Calculations on Co2 Ru3 (I4/mmm, no. 139) (-1.2% axial strain in the [001] direction) with DFT-PBEsol yield a cell volume per atom of 12.1 A^3/atom.
Calculations on As2 Ga6 In1 P5 (R3m, no. 160) with DFT-PBEsol yield a cell volume per atom of 21.5 A^3/atom.
Calculations on Al1 Fe1 Ru2 (Fm-3m, no. 225) ((110) in-plane biaxial strain of -0.8%) with DFT-r2SCAN (remark: not the ground state) yield a cell volume per atom of 12.9 A^3/atom.
With r2SCAN50, we obtain for Ga1 Hg1 Sb1 Se1 (R3m, no. 160) a cell volume per atom of 27.9 A^3/atom.
With DFT-PBEsol, we obtain for F6 In1 Pd1 (P-1, no. 2) (+2.4% axial strain in the [100] direction) a cell volume per atom of 14.3 A^3/atom.
Calculations on C1 Ge3 Pb2 Si2 (Cmm2, no. 35) with DFT-PBEsol yield a cell volume per atom of 22.6 A^3/atom.
With rVV10, we obtain for C15H10O2 (P-1, no. 2) a cell volume per atom of 9.3 A^3/atom. In experiments on C15H10O2 (P-1), the volume is 9.78 Å³/atom (296 K, diffraction).
With SevenNet-0 (machine-learned potential), we obtain for rock-salt scandium nitride a cell volume per atom of 11.5 A^3/atom. Experiment gives it a volume of 10.94 Å³/atom (diffraction).
Calculations on Fe8Rh3Pd2Ni3 (Amm2) with DFT-r2SCAN (remark: doubtful: it relaxed to a cell whose proportions differ from the given one's by over 8%) yield a cell volume per atom of 12.8 A^3/atom.
With DFT-r2SCAN, we obtain for Ir4Cu (I4/m) a cell volume per atom of 13.8 A^3/atom.
Calculations on YPtSiGe (C2/m) with DFT-r2SCAN yield a cell volume per atom of 18.8 A^3/atom.
Calculations on Ni5 V1 (Cmmm, no. 65) (+1.5% axial strain in the [001] direction) with DFT-PBEsol yield a cell volume per atom of 10.7 A^3/atom.
With PET-OMat-S (machine-learned potential), we obtain for μ-Nb6Co7 (pressure: 15 GPa) a cell volume per atom of 12.9 A^3/atom.
With r2SCAN+D3(BJ), we obtain for Au2 Cl1 F3 (C2, no. 5) a cell volume per atom of 17.2 A^3/atom.
Calculations on Nb1 Pt3 (Pmmn, no. 59) ((001) in-plane biaxial strain of -1%) with DFT-r2SCAN yield a cell volume per atom of 15.5 A^3/atom. Experiment gives unstrained Nb1 Pt3 (P21/m) a volume of 15.35 Å³/atom (diffraction).
With r2SCAN+D3(BJ), we obtain for silane (I-43m, no. 217) (pressure: 1 GPa) a cell volume per atom of 11.3 A^3/atom.